Simulation summary

When AlH3 [R-3c] (-0.8% biaxial strain in the (0001) plane) is calculated with LDA (remark: without LO-TO splitting), the top zone-centre optical mode is 1896 cm-1.
We ran PBEsol on rhombohedral HgCdSeTe [R3m, #160] (+1% uniaxial deformation along [0001]) and found that its cell length a is 4.458 Å, its c is 22.06 Å, its density ρ is 6.817 g/cm³, its mean distance to the closest neighbouring atom is 2.691 Å, its minimum first-shell distance around Se is 2.638 Å and its maximum first-shell Se–neighbour separation r_max is 2.708 Å.
Experiment gives unstrained C (Fd-3m) a volume of 5.67 Å³/atom (diffraction). When cubic C [Fd-3m, #227] (-1.5% uniaxial deformation along [110]) is calculated with r²SCAN+D3(BJ), the cell volume per atom is 5.5 Å3/atom.
When tetragonal Cr2VTiC2 [P4mm, #99] is calculated with SevenNet-0 (machine-learned potential), the K0 is 304 GPa.
When monoclinic Sn4SeS3 [Pm, #6] is calculated with PBEsol, the conduction-band effective mass is 0.21 m0.
When Ruddlesden-Popper TiSr2O4 (+2% (110) biaxial strain) is calculated with LAK, the total energy per atom referenced to zero strain is 8.755 meV per atom and the mean in-plane stress σ∥ (positive = tensile) is 5.191 GPa.
We ran PBEsol on tetragonal NiCo2Fe [P4/mmm, #123] (-1% (100) biaxial strain) and found that its magnetization M is 1.57 μB/atom.
As measured, PdMn (P4/mmm) has a volume of 14.84 Å³/atom (diffraction). We ran PBE on rhombohedral PdMn [R-3m, #166] (remark: not the ground state) and found that its cell volume per atom is 15.2 Å3/atom.
When tetragonal SnMgO3 [P4mm, #99] is calculated with LDA, the lowest zone-center optical phonon frequency (negative if imaginary) is -138.8 cm-1, the one-third of the trace of the high-frequency dielectric tensor is 4.159 and the direction-averaged n(0) is 2.039.
We ran PBEsol on tetragonal Mg3SSe2 [I-4m2, #119] and found that its cell volume per atom is 24.9 Å3/atom.
We ran PBE on hexagonal SnTaC2 [P6_3mc, #186] (at 5 gigapascals) and found that its cell volume per atom is 15.2 Å3/atom.
When cubic Al2PAs [P2_13, #198] is calculated with GFN1-xTB (tight binding), the cell volume per atom is 19.4 Å3/atom.
When orthorhombic PbK2As2 [Ibam, #72] is calculated with PET-OMAD-S (machine-learned potential) (remark: without LO-TO splitting), the top zone-centre optical mode is 191 cm-1.
We ran PBE on triclinic Sn3ZrHf2N8 [P1, #1] (remark: doubtful) and found that its hole effective mass (harmonic mean over directions) is 2.803 m0.
We ran LDA on orthorhombic GeSnO4 [Pmn2_1, #31] and found that its cell volume per atom is 10.5 Å3/atom.
We ran PBE+U on orthorhombic VGd2C4 [Ibam, #72] and found that its cell volume per atom is 14.1 Å3/atom.